According to HSE06+D3, tetragonal TlSe (I4/mcm) has a calculated band gap of 0.3 eV. In the lab, it shows a band gap of 0.75 eV (tetragonal). According to DD-r2SCANH with spin-orbit coupling, Ag8GeS6 (Pna21) (on the r2SCAN structure) has a calculated band gap of 1.7 eV. In experiments on it, the band gap is 1.39 eV (single crystal, photocurrent quantum yield spectra). At the HISS level, CsLu₇S₁₁ (Cmce) (cell and ions relaxed in r2SCAN+rVV10) shows a calculated band gap of 3.2 eV. According to PBE0, Ca2Fe2O5 (Pnma) has a calculated band gap of 4.0 eV. According to r2SCANh, Ag7AsS6 (P213) (on the r2SCAN structure) has a calculated band gap of 1.4 eV. According to vdW-DF2, Sn₂P₂Se₆ (P2₁/c) (remark: it relaxed far from the starting structure) has a calculated band gap of 1.3 eV. Measurements on Sn2P2Se6 (P21/c) find a band gap of 1.73 eV (single crystal). At the HSE06+D3 level, Dy₂S₃ (Pnma) (remark: 4f levels left out) shows a calculated band gap of 1.4 eV. Experimentally, it has a band gap of 1.77 eV (orthorhombic). At the PBE+D3 level, RbBiGeS₄ (P2₁/c) shows a calculated band gap of 1.8 eV. Experimentally, RbBiGeS4 (monoclinic) has a band gap of 2.23 eV. According to r2SCAN0, CsCeCdSe₃ (Cmcm) (cell and ions relaxed in r2SCAN+rVV10) has a calculated band gap of 4.1 eV. When it is measured, the band gap is 2.4 eV (orthorhombic). According to LC-ωPBE, Cs5P5Se12 (P-4) (on the r2SCAN+rVV10 structure) has a calculated band gap of 6.6 eV. When it is measured, the optical gap is 2.17 eV (approximate absorption edge). According to optB86b-vdW, BaSn₂S₅ (Pccn) has a calculated band gap of 1.4 eV. When BaSn2S5 (orthorhombic) is measured, the band gap is 2.35 eV (single crystal, approximate value). At the QSGW with the vertex level, foordite SnNb₂O₆ (structure relaxed at the r²SCAN level) shows a calculated band gap of 3.3 eV. Experiment gives it an optical gap of 2.33 eV (roughly, with about 2.45 eV in most powders from a flux, at an unstated temperature, by diffuse reflectance). At the DD-RSH-CAM with spin-orbit coupling level, wurtzite GaN (P6₃mc) (structure relaxed at the r²SCAN level) shows a calculated band gap of 3.6 eV. In the lab, it shows a band gap of 3.4 eV (wurtzite, optical). At the vdW-DF2 level, zircon-type GdVO₄ shows a calculated band gap of 2.8 eV. According to r2SCAN+D3, orthorhombic GeS (Pnma) (remark: D3 may have made this false) has a calculated band gap of 1.4 eV. As measured, GeS (Pnma) has a band gap of 1.69 eV (orthorhombic layered, 80 K, optical absorption). At the HSEsol level, HfPtSn (F-43m) shows a calculated band gap of 1.3 eV. According to HSE06, orthorhombic ZnAs has a calculated band gap of 0.9 eV. Experimentally, ZnAs (Pbca) has a band gap of 0.9 eV (diffuse reflectance). At the r2SCAN0 level, Ba₅(BO₃)₃F (Pnma) (structure relaxed at the r²SCAN level) shows a calculated band gap of 6.7 eV. When it is measured, the optical gap is 5.42 eV (orthorhombic, Sr5(BO3)3F type, single crystal, 80 K, optical absorption). According to r2SCANh, KAg₁₁V₄O₁₆ (Pbca) (structure relaxed at the r²SCAN level) has a calculated band gap of 1.9 eV. At the evGW0 level, CaSiN₂ (Pbca) (structure relaxed at the r²SCAN level) shows a calculated band gap of 5.6 eV. In experiments on it, the optical gap is 4.5 eV (at an unstated temperature, by diffuse reflectance). At the HSE06 level, CsBi₃Se₅ (Pnma) shows a calculated band gap of 1.5 eV. At the G0W0 from r2SCAN+U level, CuMnO₂ (C2/m) (after r2SCAN+U structural relaxation) shows a calculated band gap of 1.4 eV. At the DD-r2SCANH with spin-orbit coupling level, β-NaFeO2-type LiInS₂ (structure relaxed at the r²SCAN level) shows a calculated band gap of 4.0 eV. When it is measured, the band gap is 3.56 eV (298 K). At the evGW0 level, Ba₂HgS₅ (Pnma) (cell and ions relaxed in r2SCAN+rVV10) shows a calculated band gap of 3.5 eV.